In the lab, YTaO4 (P2/c) shows a volume of 12.25 Å³/atom (diffraction). PBEsol predicts that YTaO4 (yttrium tantalate) (P-4m2) has a volume per atom of 11 Å^3/atom.